Computed values

With GGA-PBEsol, we obtain for NbCoSi [R-3m] (remark: doubtful: the gap is so narrow that the bands may be crossed or inverted) a calculated band gap of 0.05 eV. With HSE, we obtain for hexagonal SnCu₃ [P6₃/mmc] a calculated band gap of 0.00 eV. When SnCu3 (Cmcm) is measured, the band gap is 0 eV (metallic, no gap). With r2SCAN+SOC, we obtain for the (110) surface of NbMnFeAl [F-43m] (4.2 Å film) a calculated band gap of 0.00 eV. Calculations on the tetragonal CuPtRhNb(100) surface [I4̄m2] (3.9 Å film) with HSE yield a calculated band gap of 0.00 eV. Calculations on the (100) surface of PrB4 [P4/mbm] (7.1 Å film) with GGA-PBEsol yield a calculated band gap of 0.00 eV. Calculations on monoclinic CrPS₃Te [C2/m] with PBEsol+DMFT yield a calculated band gap of 1.02 eV. With GGA-PBEsol, we obtain for the (100) surface of SrFeB [P4/nmm] (3.7 Å film) a calculated band gap of 0.00 eV. Calculations on the monoclinic AlGaBAs₃(010) surface [Cm] (3.8 Å film) with sX-LDA yield a calculated band gap of 2.11 eV. With MS-B86bl, we obtain for monoclinic Ag₃Au₂Pd₂ [C2/m] a calculated band gap of 0.00 eV. With r²SCAN, we obtain for orthorhombic LaO₂ [Immm] a calculated band gap of 3.40 eV. With HSE, we obtain for a thin (100)-oriented layer of AlPt₂MgCa (about 10 Å thick, with In for the outermost Al) a calculated band gap of 0.00 eV. With GGA-PBEsol, we obtain for the triclinic SnCsSe₃(100) surface [P1̄] (5.9 Å film) a calculated band gap of 1.38 eV. Calculations on the orthorhombic GaLiK₂As₂(110) surface [Cmce] (14.4 Å film) with GGA-PBEsol yield a calculated band gap of 0.92 eV. With r2SCAN+SOC, we obtain for Hf2ZnIn [P4/mmm] a calculated band gap of 0.00 eV. With r²SCAN, we obtain for GeO2 [C2/m] a calculated band gap of 2.97 eV. In the lab, GeO2 (rutile, P42/mnm) shows a band gap of 4.68 eV (10 K, optical absorption). Calculations on monoclinic Cd₃ZnMgSTe₄ [Cc] with HSE yield a calculated band gap of 1.65 eV. Calculations on the (001) surface plane of tetragonal TiSiO₄ (titanium orthosilicate) [P4̄2₁m] (5.7 Å film) with r²SCAN yield a calculated band gap of 3.02 eV. Calculations on Zr4SnC2Sb [P-6m2] with OFR2 yield a calculated band gap of 0.00 eV. Calculations on a (100) film of CaMg2Cu4 (about 13 Å thick (on the ordered crystal's own axes), with Ag for the outermost Cu) with r²SCAN yield a calculated band gap of 0.00 eV. Calculations on monoclinic WMo₂La₃N₆ [C2/m] with HISS yield a calculated band gap of 0.00 eV. With HISS, we obtain for a freestanding sheet of trigonal PtLaI [P3̄m1] (2 layers) a calculated band gap of 1.49 eV. With HSE, we obtain for the tetragonal InIr₄Y₅(110) surface [P4/mmm] (7.1 Å film) a calculated band gap of 0.00 eV. With r²SCAN, we obtain for the (10-11) surface of Ag2Cu2In [R-3m] (5.0 Å film) a calculated band gap of 0.00 eV. Calculations on the cubic PtSrGe(001) surface [P2₁3] (13.2 Å film) with HSE yield a calculated band gap of 0.00 eV. With PBEsol+DMFT, we obtain for CsTiSe2 [C2/c] a calculated band gap of 0.00 eV. With r²SCAN, we obtain for a freestanding sheet of hexagonal In₂TeSe [P6₃mc] (2 layers) a calculated band gap of 1.19 eV. Calculations on the (10-10) surface of La3Pt2NiIn3 [P-62m] (6.6 Å film) with DFT-LDA yield a calculated band gap of 0.00 eV. Calculations on the (100) surface of LuVO3 [Pnma] (5.5 Å film) with HSEsol yield a calculated band gap of 2.34 eV. Calculations on a thin (101̄1)-oriented layer of Cu₂LaP₂ (about 12 Å thick (on the ordered crystal's own axes), with Zr for the outermost La) with HSE yield a calculated band gap of 0.00 eV. Calculations on the C1b RhMnSb(110) surface (8.5 Å film) with HSE yield a calculated band gap of 0.00 eV. With r²SCAN, we obtain for the monoclinic BiSn₂Ag(010) surface [P2₁/m] (13.0 Å film) a calculated band gap of 0.00 eV. With HISS, we obtain for the tetragonal InRh₅Sc₄(101) surface [P4/mmm] (12.6 Å film) a calculated band gap of 0.00 eV.